PBEsol predicts that Pb2ZrSnO6 in Cm, No. 8 (+2.4% (001) biaxial strain) has a lattice constant a of 8.474 Å, a lattice constant b of 8.400 Å, a lattice constant c of 4.081 Å, a density of 8.236 g/cm³, a mean distance to the nearest neighbour of 2.113 Å and a shortest distance from O to its first shell of neighbours of 1.990 Å.
PBE gives Ta4VC5 in R-3m, No. 166 (-1% (0001) biaxial strain) a lattice constant a of 3.105 Å, a lattice constant c of 38.39 Å, a density of 12.97 g/cm³, a mean distance to the nearest neighbour of 2.192 Å, a shortest distance from V to its first shell of neighbours of 2.138 Å and a longest distance from V to its first shell of neighbours of 2.138 Å.
LDA predicts that Cu2ZnGeSe4 in I-4, No. 82 has a lattice constant a of 5.499 Å, a lattice constant c of 10.95 Å, a density of 5.828 g/cm³, a mean distance to the nearest neighbour of 2.359 Å, a shortest distance from Ge to its first shell of neighbours of 2.402 Å and a longest distance from Ge to its first shell of neighbours of 2.402 Å. As measured, Cu2ZnGeSe4 (I-4) has a = 5.609, c = 11.043 Å (295 K, neutron powder Rietveld refinement). As measured, Cu2ZnGeSe4 (stannite, I-42m) has a density of 5.52 g/cm³ (X-ray).
PBE+U gives Sr2Pr2Fe4O11 in Cmmm a lattice constant a of 7.972 Å, a lattice constant b of 15.67 Å and a lattice constant c of 3.901 Å.
PBEsol gives Sr2RuFeO6 in P4/mmm, No. 123 a lattice constant a of 5.514 Å, a lattice constant c of 3.797 Å, a density of 6.159 g/cm³, a mean distance to the nearest neighbour of 2.078 Å, a shortest distance from Sr to its first shell of neighbours of 2.721 Å and a longest distance from Sr to its first shell of neighbours of 2.757 Å.
PBE predicts that Ag4In2SnSb in Pmm2, No. 25 has a lattice constant a of 4.532 Å, a lattice constant b of 6.130 Å, a lattice constant c of 6.538 Å, a density of 8.242 g/cm³, a mean distance to the nearest neighbour of 2.926 Å and a shortest distance from Sn to its first shell of neighbours of 2.943 Å.
PBE gives AgSbTi2O6 in R3 a lattice constant a of 5.209 Å, a lattice constant c of 17.48 Å, a density of 5.109 g/cm³ and a mean distance to the nearest neighbour of 1.986 Å.
PBEsol predicts that delta-WN has a lattice constant a of 2.843 Å, a lattice constant c of 2.886 Å, a density of 16.27 g/cm³, a mean distance to the nearest neighbour of 2.185 Å, a shortest distance from W to its first shell of neighbours of 2.185 Å and a longest distance from W to its first shell of neighbours of 2.185 Å. In the lab, WN (P-6m2) shows a = 2.893, c = 2.826 Å (hexagonal, WC type (Bh), possibly oxygen-containing) and a density of 15940 kg/m³ (hexagonal).
PBEsol gives orthorhombic perovskite MgGeO3 (+0.5% (001) biaxial strain) a lattice constant a of 5.169 Å, a lattice constant b of 7.287 Å, a lattice constant c of 4.946 Å, a density of 5.167 g/cm³, a mean distance to the nearest neighbour of 1.931 Å and a shortest distance from Mg to its first shell of neighbours of 2.036 Å. Experiment gives unstrained MgGeO3 (ilmenite, R-3) a density of 4.97 g/cm³.
PBEsol gives Fe3Co2Ni in Cmmm a lattice constant a of 3.795 Å, a lattice constant b of 11.40 Å, a lattice constant c of 3.035 Å, a density of 8.707 g/cm³, a mean distance to the nearest neighbour of 2.420 Å and a shortest distance from Fe to its first shell of neighbours of 2.410 Å.
PBEsol gives a 2D form of GeS2 a lattice constant a of 3.463 Å, a mean distance to the nearest neighbour of 2.243 Å and a height between the outermost atoms of 2.850 Å.
PBE+U predicts that Li6MnO5 in I4mm, No. 107 has a lattice constant a of 6.677 Å and a lattice constant c of 4.695 Å.
PBEsol gives Cu5FeSe6 in P3m1 (+3% biaxial strain in the (0001) plane) a lattice constant a of 3.953 Å, a lattice constant c of 17.23 Å, a density of 6.036 g/cm³, a mean distance to the nearest neighbour of 2.376 Å, a shortest distance from Se to its first shell of neighbours of 2.342 Å and a longest distance from Se to its first shell of neighbours of 2.432 Å.
PBE predicts that AuCuF2 in R3m (at 1.5 GPa) has a lattice constant a of 2.891 Å, a lattice constant c of 22.75 Å, a density of 9.032 g/cm³, a mean distance to the nearest neighbour of 2.056 Å and a mean distance from the F site to its first shell of neighbours of 2.123 Å.
PBE gives ZnIn2 in I4/mcm a lattice constant a of 7.031 Å, a lattice constant c of 5.576 Å, a density of 7.109 g/cm³, a mean distance to the nearest neighbour of 2.928 Å, a shortest distance from In to its first shell of neighbours of 2.998 Å and a longest distance from In to its first shell of neighbours of 3.754 Å.
PBEsol gives K2AgVSe4 in Fddd, No. 70 a lattice constant a of 5.876 Å, a lattice constant b of 13.18 Å, a lattice constant c of 22.89 Å, a density of 4.142 g/cm³, a mean distance to the nearest neighbour of 2.593 Å and a shortest distance from V to its first shell of neighbours of 2.303 Å. When it is measured, a = 5.972, b = 13.302, c = 23.099 Å (diffraction, on the paper's own axes).
PBE+U gives Co3Mn4O6F6 in I-43m, No. 217 a lattice constant a of 8.115 Å.
PBE predicts that HoVC4 in Pbam, No. 55 has a lattice constant a of 7.481 Å, a lattice constant b of 10.05 Å and a lattice constant c of 3.007 Å.
PBEsol gives anatase HfO2 a lattice constant a of 3.973 Å, a lattice constant c of 10.46 Å, a density of 8.467 g/cm³ and a mean distance to the nearest neighbour of 2.048 Å. Experimentally, HfO2 (tetragonal, P42/nmc) has a density of 10 g/cm³.
PBEsol gives TiNbN2 in C2/m, No. 12 a lattice constant a of 10.05 Å, a lattice constant b of 3.033 Å, a lattice constant c of 5.294 Å, a density of 7.070 g/cm³, a mean distance to the nearest neighbour of 2.119 Å and a β of the conventional cell of 100.5 °.
PBE gives Ga2Al2SiO8 in C2/m, No. 12 (+1.6% (001) biaxial strain) a lattice constant a of 12.33 Å, a lattice constant b of 2.966 Å, a lattice constant c of 9.245 Å, a density of 4.273 g/cm³, a mean distance to the nearest neighbour of 1.839 Å and a shortest distance from Al to its first shell of neighbours of 1.882 Å.
PBEsol gives InGaSeTe in Ima2, No. 46 a lattice constant a of 6.452 Å, a lattice constant b of 8.136 Å, a lattice constant c of 8.110 Å, a density of 6.101 g/cm³, a mean distance to the nearest neighbour of 2.691 Å and a shortest distance from Ga to its first shell of neighbours of 2.443 Å.
PBE gives InAl2N3 in Cmc2_1, No. 36 a lattice constant a of 9.833 Å, a lattice constant b of 5.654 Å, a lattice constant c of 5.248 Å, a density of 4.799 g/cm³ and a mean distance to the nearest neighbour of 1.950 Å.
PBE predicts that CoPt3Ge4 in Pm (+2.25% biaxial strain in the (001) plane) has a lattice constant a of 5.736 Å, a lattice constant b of 3.764 Å, a lattice constant c of 6.018 Å, a density of 11.95 g/cm³, a mean distance to the nearest neighbour of 2.465 Å and a shortest distance from Ge to its first shell of neighbours of 2.423 Å.